DFT results

BiPrTe₂Cl₂ in P4mm (+1% uniaxial strain along [110]) was studied in r2SCAN meta-GGA, where its net magnetic moment equals 0.33 μB/atom. Within r2SCAN meta-GGA, CuCdO₂ in R3m is found to have a net magnetic moment of 0.25 μB/atom. Within PBE+U, Fe₁₇Gd₂B₃ in R3̄m is found to have a net magnetic moment of 0.93 μB/atom. Within GGA-PBE, MnZnSeS in P3m1 (-0.8% biaxial strain in the (0001) plane) is found to have a net magnetic moment of 1.25 μB/atom. Within rev-vdW-DF2, Sr2ZrRuO6 in I4/m (+3.6% uniaxial strain along [100]) is found to have a net magnetic moment of 0.20 μB/atom. Within GGA-PBE, FeAlO3 in R32 (remark: not the ground state) is found to have a net magnetic moment of 0.94 μB/atom. In experiments on FeAlO3 (orthorhombic, Pna21), the saturation moment per atom is 0.08 μB (powder, approximate, spontaneous magnetization per Fe). rhombohedral BFO in R3c (-1.6% uniaxial strain along [0001]) was studied in GGA-PBE (remark: not the ground state), where its net magnetic moment equals 0.74 μB/atom. Experimentally, BiFeO3 (perovskite) has a saturation moment per atom of 0.01 μB (in a saturating field, 5 K, weak ferromagnetism of canted antiferromagnet, epitaxial film, SQUID magnetometry). Within PBE+U, H₂CoSeO₅ in C2/c is found to have a net magnetic moment of 0.33 μB/atom. An isolated sheet of NiClI (+1.2% biaxial strain in its plane) was studied in GGA-PBE (remark: doubtful), where its net magnetic moment equals 0.67 μB/atom. MnBaSb₂ in I4/mmm (+1% biaxial strain in the (001) plane) was studied in GGA-PBEsol, where its net magnetic moment equals 0.00 μB/atom. Within GGA-PBEsol, Cu₂PtCo in Pmmm (on the lattice of CoPtNi2) is found to have a net magnetic moment of 0.50 μB/atom. Within GGA-PBEsol, alpha-dicobalt silicide (spins ferromagnetic) is found to have a net magnetic moment of 0.16 μB/atom. AlFe₂B₂ in Cmmm was studied in WC, where its net magnetic moment equals 0.50 μB/atom. Experiment gives AlFe2B2 (Cmmm) a saturation moment per atom of 0.5 μB (orthorhombic AlFe2B2 type, powder, SQUID magnetometry). TiV2NbO8 in Immm was studied in GGA-PBE, where its net magnetic moment equals 0.25 μB/atom. Within PBE+rVV10L, AlCuMn₂ in Pmmm is found to have a net magnetic moment of 1.35 μB/atom. Within r2SCAN meta-GGA, MnKRbF₅ in C2/m is found to have a net magnetic moment of 0.50 μB/atom. LaFeNi4 in P-6m2 (-1.2% biaxial strain in the (11-20) plane) was studied in DFT-LDA, where its net magnetic moment equals 0.65 μB/atom. Within GGA-PBEsol, RuBiSc₂O₆ in R3 is found to have a net magnetic moment of 0.10 μB/atom. Within SCAN, Fe4Co3Ni in P4/mmm is found to have a net magnetic moment of 2.31 μB/atom. Within BLYP, double perovskite strontium cobalt tungstate in I4/m is found to have a net magnetic moment of 0.30 μB/atom. Fe₂BiTiO₆ in R3 (at 1.5 GPa) was studied in HSE06 hybrid DFT (remark: not the ground state), where its net magnetic moment equals 0.90 μB/atom. FeMoPBi in Pm was studied in r2SCAN meta-GGA, where its net magnetic moment equals 0.52 μB/atom. CsLiVO3 in Cmcm was studied in r2SCAN meta-GGA, where its net magnetic moment equals 0.17 μB/atom. Na2CoGe2O6 in Fdd2 was studied in PBE+U, where its net magnetic moment equals 0.27 μB/atom.